Calculated properties

rhombohedral Li3AsSe3 (space group R3c) was studied in r2SCAN, where its atomic volume equals 21.9 Å³ per atom. Experiment gives Sr2OI2 (Ibam) a volume of 31.09 Å³/atom (173 K, diffraction). Sr2OI2 (space group Ibam) was studied in PBE, where its atomic volume equals 32.9 Å³ per atom. Within r2SCAN, PdZr2O5 (space group Cmmm) is found to have a calculated band gap Eg of 0.58 eV. Within r2SCAN, CoAsTe (space group Pmn21) is found to have a magnetization M of 0.00 μB/atom. LaCrN2 (space group P4/mmm) was studied in PBE, where its shear modulus equals 114 GPa and its Young's modulus (Y) equals 283 GPa. Within PBE, NbVB8 (space group Pmmm) is found to have a magnetization M of 0.00 μB/atom. hexagonal BaMgBO3F (space group P-6c2) was studied in HSE06, where its atomic volume equals 13.5 Å³ per atom. Within HSE06, orthorhombic Li7ONTe (space group Ima2) is found to have a calculated minimum vertical gap between the valence and conduction bands of 3.74 eV and a calculated SOC-corrected band gap of 3.51 eV. Within r2SCAN, trigonal Fe3MnN4 (space group P3m1) is found to have a magnetization M of 0.00 μB/atom. Within r2SCAN, Ti5GeSb2 (space group I4/mcm) is found to have a magnetization M of 0.00 μB/atom. tetragonal CsAuF4 (cesium tetrafluoroaurate) (space group I4/mcm) was studied in G0W0 with spin-orbit coupling, where its calculated band gap Eg equals 7.00 eV. Within r2SCAN, tetragonal Al2AuAgCa (space group P4/nmm) is found to have a shear modulus of 25 GPa and a Young's modulus (Y) of 69 GPa. Within r²SCAN+rVV10, orthorhombic ThSiF8 (space group Amm2) is found to have a shear modulus of 20.5 GPa and a Young's modulus (Y) of 54.2 GPa. tetragonal Bi2Mg2KCs (space group P4/nmm) was studied in HSEsol, where its calculated minimum vertical gap between the valence and conduction bands equals 1.06 eV, its volumetric mass density equals 5.05 g/cm³ and its formation energy ΔEcp relative to the most competing phases equals 1 meV per atom. Within r2SCAN, tetragonal Cd4MgTeSe4 (space group I-4m2) is found to have a volumetric mass density of 5.17 g/cm³ and a formation energy ΔEcp relative to the most competing phases of 12 meV per atom. Rb2NaYF6 (space group Fm-3m) was studied in PBE, where its formation enthalpy equals -3.32 eV per atom.